First-principles data

When a Ga atom (bonded to 4 O at 1.82 to 1.86 Å) (the higher in coupling of 2 such) in amorphous Ga-Zn oxide (Ga:Zn = 2:1) (defect-free, quenched sample 1) is calculated with HSE06 on r²SCAN geometries (remark: such values missed their lab check; a learned potential made the glass), the gallium-71 quadrupolar coupling C_Q is 13.5 MHz. We ran ωB97M-V/C-PCM//B3LYP-D4 on the aqueous cleavage of the Ga-As bond of GaCl2(H2O)-AsH2 (a cluster model of GaAs) by HF (3 further explicit waters, etchant at 1 mol/L, a path on which the metal first binds the new group) (remark: this method missed its lab check; includes the metal's uptake of water; the metal may hold too few waters) and found that its G_rel of the reactant complex (RC) at 25 °C, with the infinitely separated reactants set to zero is 5.5 kJ mol⁻¹, its ΔG‡(TS1) vs. separated reactants (Ga–F formation + H transfer, 25 °C) is 30.6 kJ mol⁻¹, its ΔG of the first intermediate (bond unbroken, new non-aqua ligand on the metal) vs. separated reactants at 25 °C is 4.1 kJ mol⁻¹, its Gibbs free energy of the second transition state (H transfer) relative to the separated reactants at 25 °C is 59.3 kJ mol⁻¹, its ΔG of the second intermediate vs. separated reactants (bond intact, new ligand other than H2O on the metal, 25 °C) is 8.5 kJ mol⁻¹ and its relative Gibbs energy of the post-reaction complex (25 °C, separated reactants as zero) is -11.1 kJ mol⁻¹. In experiments on Pt2Al3 (P-3m1), the formation enthalpy is -475 kJ/mol, or -0.9846 eV/atom (quoted from the de Boer and Pretorius compilations). We ran optB88-vdW//rev-vdW-DF2 on Pt2Al3 (space group P-3m1) and found that its heat of formation is -1.03 eV/atom. When AuTlSb (space group Pna21, orthorhombic) (r2SCAN structure, axes c < a < b) is calculated with DFT-HSE06 (remark: without dispersion, so weakly bound layers or chains may lie too far apart), the ρ₀λ product along a (constant mean free path approximation) is 97.1 ×10⁻¹⁶ Ω m², the product of bulk resistivity and electron mean free path for current along b, with constant mean free path is 47.2 ×10⁻¹⁶ Ω m², the (ρ₀λ)_c, constant mean free path is 77.7 ×10⁻¹⁶ Ω m² and the product of bulk resistivity and electron mean free path ρ_0λ (constant λ, conductivity averaged over directions) is 67.6 ×10⁻¹⁶ Ω m². We ran ωB97M-V//ωB97X-D3(BJ) on the gas-phase dissociative ionization e⁻ + Bi(vinyl)2 → Bi(vinyl) + C2H3⁺ + 2 e⁻ (remark: not checked against measurements) and found that its E_th (thermochemical, 0 K) is 10.67 eV. When the gas-phase dissociation V(NEtMe)⁺ (rearranged) → V + NEtMe⁺ (rearranged) is calculated with ωB97M-V//ωB97X-D3(BJ) (remark: not checked against measurements; a ground state's spin is unsure), the E_diss at 0 K is 2.17 eV. We ran r²SCAN+rVV10 on the band of the Si-H stretch of SiH2 bonded to Cl and Si (2 modes per cell) at the reacting site after the step SiH3Cl(g) → SiH2Cl* + H* (at the two atoms of one dimer (bare Si and bare Si)) on clean Si(001)-2×1 (2.4 nm² cell) (remark: the product may have lower forms) and found that its bond length averaged over the stretching bonds is 1.483 angstrom and its longitudinal Cartesian force constant between the bonded atoms is 16.8 eV/Å². We ran DFT-r2SCAN on the Σ59 (7-13)[11-2] symmetric tilt grain boundary in rock-salt TiC and found that its min. C-C interatomic distance, d_min is 1.38 angstrom, its closest C-Ti approach is 1.98 angstrom and its min. Ti-Ti interatomic distance, d_min is 2.51 angstrom.